Crystal, Symmetry, System, Method, Result, observed
trigonal InGa3Sb3As, P3m1, -, PET-OMat-S (machine-learned potential), formation energy per atom -0.13 eV per atom, -
trigonal InAl5N5P, P3m1, -, LDA, density of electronic states g(E) within roughly 0.4 eV on either side of the Fermi level 0.056 states/eV per atom, -
trigonal W4S7Se, P3m1, -, PET-OMat-S+D3(BJ) (machine-learned potential), V/N 17.9 Å³/atom, -
ZrTe2, P-3m1, +2% biaxial strain in the (0001) plane, PBE+D3(BJ), lattice strain Δd/d_0 of the (0001) planes -0.938 %, -
monoclinic HfPtS4, P2/m, -, r2SCAN+rVV10, V/N 20.6 Å³/atom, -
PtTe2, P-3m1, -, PBE+D3(BJ), basal-plane resistivity scaling figure of merit (ρ_0λ) 14.89 10⁻¹⁶ Ω m²; ρ_0λ along c 16.86 10⁻¹⁶ Ω m², -
tetragonal MnNb2O6, P4_2/mnm, +0.8% uniaxial strain along [110], PBEsol, V/N 11.5 Å³/atom, unstrained MnNb2O6 (Pbcn): volume 11.73 Å³/atom (diffraction)
cubic MgEu, Pm-3m, -1% uniaxial strain along [001], PBE, Fermi-surface average of v_F 2.287 10⁵ m/s; largest local magnetic moment (spin contribution) 6.606 μ_B; strain energy per atom 0.301 meV atom⁻¹; tension-positive uniaxial stress -0.203 GPa, -